Computed values

## MgScV2N (space group No. 123)
PET-MAD-S 1.6 (machine-learned potential) results
ΔE_f: -0.54 eV atom⁻¹

## PtAuAl2 (space group No. 225)
PBEsol results
DOS within ~0.2 eV of E_F: 0.256 states/eV per atom
average band velocity magnitude at E_F: 11.21 10⁵ m/s
Hill-averaged shear modulus G_H: 22.96 GPa
Young's modulus E in the Hill approximation: 65.94 GPa
elastic tensor component C11: 176.3 GPa
elastic tensor component C12: 169.1 GPa

## CsKLuInCl6 (space group No. 146)
r²SCAN+D3(BJ) results
remark: doubtful
hole eff. mass (directional harmonic avg.): 1.069 m₀

## CsAsF4 (space group No. 5)
DD-RSH-CAM results
calculated band gap: 9.29 eV

## GeSn3O8 (space group No. 47)
PBE0 results
calculated smallest valence-to-conduction band gap at the same k-point: 3.436 eV

## GdTaO4 (space group P2/c)
CHGNet 0.3.0 (machine-learned potential) results
cell volume per atom: 13.0 Å^3/atom
measured: volume 12.61 Å³/atom (diffraction)

## InAl3N3As (space group No. 156)
optB88-vdW results
ΔE_f: -0.85 eV atom⁻¹

## ScGe2InSeS4 (space group No. 8)
LDA results
remark: doubtful: the gap is so narrow that the bands may be crossed or inverted
calculated band gap: 0.08 eV

## BSi2As (space group No. 122), 4.5 GPa
r²SCAN0 results
cell volume per atom: 15.5 Å^3/atom

## Y2ZrN3 (space group No. 164), 8 GPa
PBEsol results
calculated band gap: 0.00 eV

## RbOsF6 (space group No. 148)
r²SCAN+SOC results
maximum local spin moment: 2.215 Bohr magnetons
maximum absolute site-resolved orbital moment m_orb: 0.099 Bohr magnetons

## CrB-type YCo
PBEsol+DMFT results
largest lasting magnetic moment of any d shell in the paramagnetic regime: 0.268 Bohr magnetons
max. instantaneous d moment: 1.461 Bohr magnetons
effective mass enhancement: 1.411

## BeAl2TeSe3 (space group No. 1)
PBEsol results
Hill-averaged shear modulus G_H: 28.23 GPa
Young's modulus E in the Hill approximation: 70.25 GPa
highest Gamma-point phonon wavenumber of the calculated cell: 491.6 cm-1
ΔH_mix relative to BeAl2Te4 (I-4) and BeAl2Se4 (I-4): 14.94 meV atom⁻¹
polycrystalline Poisson's ratio ν (Hill average): 0.244
aggregate compressional wave velocity V_P: 4.394 km s⁻¹

## CdHgZn2S4 (space group No. 111), [110], [001] shear strain component = +3.6%
HSE06 results
calculated smallest valence-to-conduction band gap at the same k-point: 1.956 eV
strain energy: 3.218 meV atom⁻¹
shear stress σ_s: 1.264 GPa

## chalcostibite CuSbS2
r²SCAN+rVV10 results
calculated smallest valence-to-conduction band gap at the same k-point: 1.041 eV
measured: smallest direct gap 1.41 eV (orthorhombic chalcostibite, powder, UV-VIS-NIR diffuse reflectance)

## InFeF6 (space group No. 2)
r2SCAN results
cell volume per atom: 13.6 Å^3/atom

## HfWRuC (space group P-6m2)
r2SCAN results
ΔE_f: -0.31 eV atom⁻¹

## Zr2SiGeO8 (space group No. 119), (110) biaxial strain, ε = +2%
rev-vdW-DF2 results
calculated smallest valence-to-conduction band gap at the same k-point: 4.769 eV

## Ba3MgO (space group No. 221), (001) biaxial strain, ε = +1%
HSE06 results
remark: without LO-TO splitting
ω_max(Γ): 148 cm-1

## rhombohedral LaFeO3 (space group No. 167), (0001) biaxial strain, ε = -1.2%
AM05 results
DOS within ~0.2 eV of E_F: 0.644 states/eV per atom
spin polarisation near the Fermi level: -51.24 %
maximum local spin moment: 2.985 Bohr magnetons
measured: unstrained LaFeO3 (Pnma): ordered moment 4.6 μB (for Fe)

## Hf2TiSe6 (space group No. 148), (0001)-plane biaxial strain: +3%, cell clamped out of plane
HSE06+D3(BJ) results
calculated smallest valence-to-conduction band gap at the same k-point: 1.173 eV
strain energy: 19.36 meV atom⁻¹
average in-plane normal stress (+ tensile, − compressive): 4.298 GPa

## CoNiGeSi (space group No. 31)
PBEsol results
B_0: 183 GPa

## MnFe2Co3 (space group No. 123), (110) biaxial strain, ε = +1.2%
TM results
magnetization M: 2.32 Bohr magnetons per atom

## KNaTa2O6 (space group No. 225), (001)-plane biaxial strain: -4.5%, cell clamped out of plane
MACE-MPA-0 (machine-learned potential) results
strain energy: 88.88 meV atom⁻¹
average in-plane normal stress (+ tensile, − compressive): -27.94 GPa

## Cu2CdGeS2Se2 (space group No. 42), (001) biaxial strain, ε = -3.6%
HSE06 results
remark: without LO-TO splitting
ω_max(Γ): 373 cm-1

## LiNbO3-type MgTiO3 (space group No. 161), (10-10) biaxial strain, ε = +1%
r2SCAN results
lowest optical phonon frequency at Γ (imaginary shown as negative): 245.3 cm-1
mean high-frequency relative permittivity: 4.655
long-wavelength index of refraction (isotropic average): 2.158
measured: unstrained MgTiO3 (geikielite (hexagonal), R-3): refractive index 2.19 (mean index)

## HgZn3Se3Te (space group Pmm2)
Stillinger-Weber (force field) results
B_0: 66 GPa

## Mo2Ru (space group No. 164)
r2SCAN results
lowest optical phonon frequency at Γ (imaginary shown as negative): -49.65 cm-1

## HfHgS2 (space group No. 156)
M06-2X results
calculated smallest valence-to-conduction band gap at the same k-point: 2.644 eV

## Mo2IrNi (space group No. 47)
HSE06 results
calculated band gap: 0.00 eV

## PdSn2 (space group No. 140)
PBEsol results
crystallographic density D_x: 9.242 g/cm^3
average nearest-neighbor distance: 2.848 Å
lattice constant a: 6.558 Å
c-axis lattice parameter: 5.746 Å
Pd-site bond length averaged over the 10 nearest neighbours: 2.853 Å

## alpha-PbO2-type GeO2, (001) biaxial strain, ε = +1.5%
PBEsol results
strain energy: 5.382 meV atom⁻¹
average in-plane normal stress (+ tensile, − compressive): 6.052 GPa